Simulation summary

Crystal, Space group, System, observed, Method, Average volume per atom [Å³ per atom]
alpha-tantalum hemicarbide, P-3m1, -, "volume = 13.77 Å³/atom (293 K, diffraction)", r2SCAN, 13.8
SrAl2Si2, P-3m1, at 1.5 GPa, -, r2SCAN, 22.1
orthorhombic calcium digermanide, Cmmm, -, -, LDA, 22.0
orthorhombic KLiPdBr4, Pmmm, -, -, PET-MAD-S 1.6 (machine-learned potential), 29.7